Computed values

compound; space group; system; measured; method; remark; result
GaIn₃P₃Sb; R3m; -; -; DFT-HSE06; -; calculated smallest direct gap 0.861 eV
InI3; P21/c; -; density 4.69 g/cm³ (monoclinic, 298 K); r2SCAN+D3(BJ); -; "lattice constant a 9.869 Å; lattice constant b 6.121 Å; lattice constant c 12.24 Å; density 4.671 g/cm³; mean distance to the nearest neighbour 2.718 Å; β of the conventional cell 107.7 °"
TiW; Pm3̄m; [111] axis strained uniaxially by +1.2%; -; SevenNet-0 (machine-learned potential); -; lowest optical phonon at the zone centre (negative if imaginary) 157.4 cm⁻¹
Mn3Co4; R-3m; -; -; MEAM (force field); -; volume 11 Å³ per atom
FeMn₃NiPd₃; Imm2; +3% axial strain along [100] at fixed cross-section; -; AM05; not the ground state; "density of states within about 0.2 eV of the Fermi level 0.839 states/eV per atom; spin polarisation near the Fermi level -64.40 %; largest spin moment on one atom 3.734 μB"
CdGeIn₂O₄; P3̄m1; -; -; r2SCAN+rVV10; -; formation energy -1.0 eV per atom
GeO₄Si; Cmmm; ε_biax = +2% in the (001) plane; -; GW (G0W0@PBE); -; calculated band gap 5.2 eV
chalcopyrite copper indium telluride; -; -; Young's modulus 64 GPa (chalcopyrite, ultrasound); PET-OMAD-S (machine-learned potential); -; "shear modulus (Hill average) 18.21 GPa; Young's modulus (Hill average) 48.55 GPa; elastic constant C11 62.57 GPa; elastic constant C12 41.10 GPa; elastic constant C13 41.37 GPa; elastic constant C33 63.34 GPa"
BaCaMg₄P₄; P2/m; ε_biax = +3% in the (100) plane; -; HSE06@PBE; -; calculated smallest direct gap 1.923 eV
rock-salt HfN; Fm-3m; -; volume 11.53 Å³/atom (diffraction); DFT-PBE; -; volume 12 Å³ per atom
C₂TaTi; P4/mmm; -; -; DFT-r2SCAN; -; "density of states within about 0.2 eV of the Fermi level 0.277 states/eV per atom; mean Fermi velocity 7.450 10⁵ m/s"
In₂N₅Sc₃; I4/mmm; +2.25% axial strain along [001] at fixed cross-section; -; DFT-PBE; -; mean electron effective mass 0.31 electron masses
Cu₂GaIN₂; I4̄m2; cell parameters taken from Cu₂AlN₂I; -; DFT-r2SCAN; -; calculated band gap 0.0 eV
Ag₅Ba₂LaS₆; C2/m; ε_biax = +2.4% in the (001) plane; -; HSE06@PBE; -; calculated band gap 2.5 eV
Ge₂SSe; -; two-dimensional crystal; -; HSE06@PBE; -; calculated band gap 1.9 eV
Al₂AsP; R3m; [0001] axis strained uniaxially by -1.5%; -; GW (G0W0@PBE); -; calculated smallest direct gap 2.900 eV
AuI₄Li₃; I4/mmm; -; -; DFT-PBE; without LO-TO splitting; highest zone-center phonon frequency 176 cm⁻¹
3C-silicon carbide; F4̄3m; sheared by +3.6% between the [001] and [110] axes; unstrained SiC (3C, F-43m): electron mass 0.32 m_e (conductivity); GFN1-xTB (tight binding); doubtful; mean electron effective mass 0.43 electron masses
ThSb₂ (thorium diantimonide); P4/nmm; -; -; DFT-PBEsol; -; "elastic constant C33 108.3 GPa; elastic constant C44 22.96 GPa; Poisson's ratio (Hill average) 0.325; longitudinal speed of sound in a polycrystal 3.668 km/s; transverse speed of sound in a polycrystal 1.869 km/s; elastic Debye temperature 203.9 K"
2H-molybdenum ditelluride; P6₃/mmc; at 0.5 GPa; MoTe2 (P63/mmc) at ambient pressure: smallest direct gap 1.03 eV (room-temperature photoluminescence); HSE06@PBE; -; calculated smallest direct gap 1.473 eV
GaN₄Sc₃; P6̄m2; -; -; revPBE; -; volume 13 Å³ per atom
C₄Si₂Ta₃Ti₃; P3m1; ε_biax = +1.5% in the (101̄0) plane; -; DFT-PBEsol; -; volume 12 Å³ per atom
As₃Ga₄Sb; P4̄3m; cell parameters taken from In₄SbAs₃; -; MACE-MPA-0 (machine-learned potential); -; bulk modulus 20 GPa
HfW; Pm3̄m; ε_biax = +2.4% in the (110) plane; -; DFT-r2SCAN; -; volume 19 Å³ per atom
MoO₅W; Amm2; -; -; optB88-vdW; -; density of states within about 0.2 eV of the Fermi level 0.297 states/eV per atom
NbAs (niobium arsenide); I4₁md; ε_biax = +3% in the (100) plane; unstrained NbAs (I41md): volume 17.39 Å³/atom (diffraction); DFT-PBE; -; volume 18 Å³ per atom
HfN₅Nb₂Zr₂; Cm; -; -; PET-MAD-S 1.6 (machine-learned potential); -; "shear modulus (Hill average) 113.7 GPa; Young's modulus (Hill average) 291.0 GPa"
HgSeTe₂Zn₂; I4̄m2; -; -; Stillinger-Weber (force field); -; volume 28 Å³ per atom
NiBr₂ (nickel bromide); R3̄m; -; volume 24.21 Å³/atom (diffraction); vdW-DF-C09; -; volume 22 Å³ per atom
2H-tungsten diselenide; -; at 3 GPa; WSe2 (P63/mmc) at ambient pressure: highest zone-centre phonon 310 cm⁻¹ (resonant Raman scattering); PET-OMAD-S+D3(BJ) (machine-learned potential); without LO-TO splitting; highest zone-center phonon frequency 320 cm⁻¹
Ga3Al4P7; R3m; R3m order with 14% unlike pairs; -; DFT (LDA); doubtful: it includes the strain energy of another functional's geometry; formation energy -0.5 eV per atom
Hf3Ti5N8; P-4m2; -; -; SevenNet-l3i5 (machine-learned potential); -; "shear modulus (Hill average) 130.7 GPa; Young's modulus (Hill average) 336.2 GPa; energy relative to the Pmmm order -3.874 meV/atom; Poisson's ratio (Hill average) 0.286; longitudinal speed of sound in a polycrystal 7.059 km/s; transverse speed of sound in a polycrystal 3.861 km/s"